Calculated properties

formula; symmetry; case; method; remark; result; expt.
trigonal CTaW; P3m1, #156; -; SevenNet-l3i5 (machine-learned potential); without LO-TO splitting; highest Γ-point phonon frequency 520 cm^-1; -
Sr3ZrHfTiO9; Amm2; +0.75% biaxial strain in the (100) plane; r2SCAN meta-GGA; -; electron effective mass 0.82 mₑ; -
tetragonal cadmium chloride; P42/mnm, #136; -; GGA-PBEsol; -; energy relative to the Pnnm phase 2.98 meV/atom; -
cubic NiSbSc; F-43m, #216; keeping the ScPtSb lattice; GGA-PBE; -; lowest Γ-point phonon frequency excluding acoustic modes (imaginary reported as negative) 146.9 cm^-1; -
rhombohedral barium titanate; -; uniaxially strained by +2% along [0001]; GGA-PBE; -; "cell parameter a 5.740 Å; unit-cell edge length c 7.239 Å; ρ_calc 5.625 g/cm3; ⟨dNN⟩ 2.053 Å; shortest O nearest-neighbour distance 1.863 Å; longest O bond length in the first coordination shell 1.863 Å"; "unstrained BaTiO3 (P4mm): density 6 g/cm³ (300 K); unstrained BaTiO3 (R3m): a = 5.655, c = 6.953 Å (diffraction)"
monoclinic ordered PtGe0.5Si0.5; P21/m, #11; -; SevenNet-0 (machine-learned potential); -; volume per atom 16.3 Å³ per atom; -
tetragonal HfO7Sr3Ti; I4mm, #107; -; SevenNet-l3i5 (machine-learned potential); without LO-TO splitting; highest Γ-point phonon frequency 666 cm^-1; -
orthorhombic GeSi2; Imm2, #44; (001) biaxial strain, ε = +0.8%; PET-OMAD-S (machine-learned potential); -; volume per atom 21.0 Å³ per atom; -
Ge2BiSb3Te8; Pm; +4.5% shear strain between [100] and [010]; r2SCAN meta-GGA; -; "⟨dNN⟩ 2.849 Å; shortest Te nearest-neighbour distance 2.710 Å; longest Te bond length in the first coordination shell 3.887 Å"; -
Ge6SiC5; Cm; at 12 GPa; SevenNet-0 (machine-learned potential); doubtful: it relaxed to a cell whose proportions differ from the given one's by over 8%; volume per atom 12.2 Å³ per atom; -
rhombohedral zinc tin nitride; R-3m, #166; keeping the ZnGeN2 lattice; DFT-LDA; -; K0 379 GPa; -
monoclinic Cd4HfO8Sn; P2/m, #10; -; GGA-PBEsol; -; formation energy per atom -1.78 eV per atom; -